r²SCAN run on Mo4Co4GeSi3 in C2, monoclinic finished: lattice constant a = 4.821 Å, lattice constant b = 8.215 Å, lattice constant c = 7.427 Å
HISS run on Ca4HfNb3N8 in R-3m, rhombohedral finished: density of states within about 0.4 eV of the Fermi level = 0.222 states/eV per atom
GGA-PBEsol run on Nd2Bi3SbO8I2 in I4mm, tetragonal finished: net magnetic moment = 0.37 μB/atom
GGA-PBEsol run on Ni4Zn in R-3m, rhombohedral, neutral Zn-site vacancy, 35 atoms per supercell finished: density of states within about 0.4 eV of the Fermi level = 1.323 states/eV per atom, spin polarisation near the Fermi level = -49.36 %, net spin moment of the cell = 12.71 μB, largest spin moment on one atom = 0.638 μB
r²SCAN+rVV10 run on MoSi2-type Cr2Al, substitutional Cd impurity at the Al site, 1/9 substitution finished: density of states within about 0.4 eV of the Fermi level = 0.717 states/eV per atom
MVS run on RuCo2NiAl4 in P4/mmm, tetragonal finished: net magnetic moment = 0.06 μB/atom
r²SCAN run on Ta6Nb5(001) slab in C2/m, monoclinic, 18.5-Å-thick slab finished: work function = 3.85 eV
r²SCAN+rVV10 run on SnPS3 in R-3 finished: volume = 24.0 Å³/atom; vs lab value: SnPS3 (P21/c): volume 22.66 Å³/atom (diffraction)
optPBE-vdW run on Ca3STe2 in P6_3/mmc, hexagonal (remark: doubtful: it includes the strain energy of another functional's geometry) finished: formation energy = -1.86 eV/atom
HSE run on MnPd2Ga(100) slab in I4/mmm, tetragonal, 4.0-Å-thick slab finished: computed band gap = 0.00 eV
DFT-LDA run on Y5GeTe4(001) slab in I4/m, tetragonal, 6.0-Å-thick slab (remark: doubtful: it includes the strain energy of another functional's geometry) finished: surface energy = 0.65 J/m2
r²SCAN run on InNiF6(10-10) slab in R-3, rhombohedral, 4.4-Å-thick slab finished: ionization energy = 9.76 eV
rSCAN run on InAs(001) slab in P4_2/mnm, tetragonal, 6.5-Å-thick slab finished: ionization energy = 5.12 eV; vs lab value: InAs (F-43m): ionisation energy 5.3 eV (photoemission threshold)
HSE06+D3(BJ) run on PtV2Se6 in C2/m, monoclinic (remark: doubtful: it includes the strain energy of another functional's geometry) finished: formation energy = -0.68 eV/atom
r²SCAN+D3(BJ)-ATM run on Ga2NP(110) slab in Pmc2_1, orthorhombic, 15.2-Å-thick slab finished: ionization energy = 5.43 eV
HSE run on GdZnSn2 in P4/nmm, (101) surface, 11.9 Å film finished: density of states within about 0.2 eV of the Fermi level = 0.406 states/eV per atom, spin polarisation near the Fermi level = 8.45 %, largest spin moment on one atom = 7.177 μB